Calculated properties

HSE run on Ti3Fe2Pt in P4/mmm, tetragonal (remark: doubtful: it includes the strain energy of another functional's geometry) finished: E_form = -0.26 eV atom⁻¹
rev-vdW-DF2 run on Sb2SeTe2 in R3m finished: E_form = -0.18 eV atom⁻¹
SG4 run on Cs2AuBi in Cmcm, orthorhombic finished: E_form = -0.36 eV atom⁻¹
WC run on Au8Ba2Bi3As in Pm, monoclinic (remark: doubtful: it includes the strain energy of another functional's geometry) finished: E_form = -0.28 eV atom⁻¹
LDA run on ordered ZnS0.25Se0.75 in P3m1, trigonal (remark: doubtful: it includes the strain energy of another functional's geometry) finished: E_form = -0.71 eV atom⁻¹
SOGGA run on TiPtTe4 in P2/m, monoclinic (remark: doubtful: it includes the strain energy of another functional's geometry) finished: E_form = -0.43 eV atom⁻¹
RPA@r2SCAN run on TiB2 in R-3m, rhombohedral finished: E_form = -0.66 eV atom⁻¹ [expt.: TiB2 (P6/mmm): formation enthalpy = -323.9 kJ/mol]
GGA-PBEsol run on Sr2ZnF6 in I4/mmm, tetragonal finished: E_form = -3.32 eV atom⁻¹
rVV10 run on C4H24Cl2N8NiO8Te4 in P-1, triclinic finished: E_form = -0.24 eV atom⁻¹
r²SCAN run on LuF3 in P6_3/mmc, hexagonal finished: E_form = -4.33 eV atom⁻¹ [expt.: LuF3 (orthorhombic, Pnma): formation enthalpy = -1680 kJ/mol (298 K)]
HSE run on W3Ge4 in I4/mmm, tetragonal finished: E_form = 0.07 eV atom⁻¹
GGA-PBEsol run on HgFeC4N4S4 in I-4, tetragonal finished: E_form = 0.21 eV atom⁻¹
GAM run on Ga2Al4N3P3 in P3m1, trigonal finished: E_form = -0.06 eV atom⁻¹
PBEsol+D3(BJ) run on Mg4SSe2Te in I-42m, tetragonal (remark: doubtful: it includes the strain energy of another functional's geometry) finished: E_form = -1.13 eV atom⁻¹
GGA-PBEsol run on Zn5Te2SSe2 in P1, P1 order with 50% unlike pairs finished: E_form = -0.57 eV atom⁻¹
HSE run on Pt2NiAgTi8 in P2/m, monoclinic (remark: doubtful: it includes the strain energy of another functional's geometry) finished: E_form = -0.32 eV atom⁻¹
PET-OMAD-S (machine-learned potential) run on BaAg2TlSe4 in I-42m, tetragonal finished: E_form = -0.59 eV atom⁻¹
SevenNet-0 (machine-learned potential) run on Zr3NbFe2 in P4/mmm finished: E_form = -0.05 eV atom⁻¹
HSE06+D3(BJ) run on C8O4Te2 in Pca2_1, orthorhombic (remark: doubtful: it includes the strain energy of another functional's geometry) finished: E_form = 0.10 eV atom⁻¹
HSE run on Mg5Lu in P4/mmm, tetragonal (remark: doubtful: it includes the strain energy of another functional's geometry) finished: E_form = -0.03 eV atom⁻¹
LDA run on TaRu4Au in F-43m finished: E_form = 0.24 eV atom⁻¹
HSE run on Zn2Ga3AlIn2 in Immm, orthorhombic finished: E_form = 0.10 eV atom⁻¹
vdW-DF2 run on ZrTa7C4 in Pm (remark: doubtful: it includes the strain energy of another functional's geometry) finished: E_form = -0.55 eV atom⁻¹
r2SCAN+SOC run on HfTa3SiC2 in Cmcm (remark: doubtful: it includes the strain energy of another functional's geometry) finished: E_form = -0.72 eV atom⁻¹